HSE03 gives Ga₅FeY in P4/mmm a density of states within about 0.2 eV of the Fermi level of 0.327 states/eV per atom. r2SCAN+D3(BJ) predicts that HfZrTaS6 in Cm has a volume of 21.3 Å³/atom. HSE06 predicts that AlSr₃ in P4/mmm (remark: without LO-TO splitting) has a highest zone-center phonon of 170 cm-1. BEEF-vdW gives Al₇Ni₂Nb₂Ta in Cm (+3% uniaxial strain along [010]) a density of states within about 0.4 eV of the Fermi level of 0.643 states/eV per atom, an energy relative to the unstrained cell of 9.485 meV/atom and a uniaxial stress, positive in tension of 6.555 GPa. r2SCAN+rVV10 predicts that BaAuZn2Pb in I4mm (remark: doubtful: it includes the strain energy of another functional's geometry) has a formation energy of -0.43 eV/atom. HSE06+D3(BJ) gives C₁₇H₁₃F₃O₅S in P-1 (at 2 GPa) a calculated band gap of 2.10 eV. PET-OMat-S (machine-learned potential) gives Al₂Ta₄CN in P-31m a volume of 14.3 Å³/atom. r²SCAN predicts that Ba2Pd4AuP3 in P-4m2 has a volume of 20.0 Å³/atom. HSE06 predicts that Zr₈Lu in P6/mmm (remark: doubtful: it includes the strain energy of another functional's geometry) has a formation energy of -0.01 eV/atom. Experimentally, Cr2HgO4 (Fd-3m) has an ordered moment of 1.74 μB (for Cr, assuming a single magnetic phase, at a low temperature, by neutron diffraction, on a polycrystal). r2SCAN+rVV10 predicts that Cr₂HgO₄ in I4₁/amd (-3% biaxial strain in the (100) plane) has a largest spin moment on one atom of 2.407 μB. PBEsol gives Hf₂Ta₅ in I4/mmm a density of states within about 0.2 eV of the Fermi level of 1.447 states/eV per atom. HSE06 predicts that TiMn2Se6 in P-3m1 (at 2 GPa) has a magnetic moment of 0.67 μB/atom. PBEsol gives Zn₂Ba₄PNAs₂ in Pm an electron effective mass of 0.31 m_e. r²SCAN gives Rh₅IrCe₂B₂ in I4/mmm a density of states within about 0.2 eV of the Fermi level of 2.029 states/eV per atom, a spin polarisation near the Fermi level of 49.35 % and a largest spin moment on one atom of 0.130 μB. HSE06+D3 predicts that C₅H₁₀N₁₀O₂ in P-1 (at 2 GPa) (remark: doubtful) has a hole mass (harmonic mean over directions) of 5.392 m_e. LDA gives InNi₆O₈ in Fm-3m a density of states within about 0.4 eV of the Fermi level of 1.165 states/eV per atom and a largest spin moment on one atom of 0.000 μB.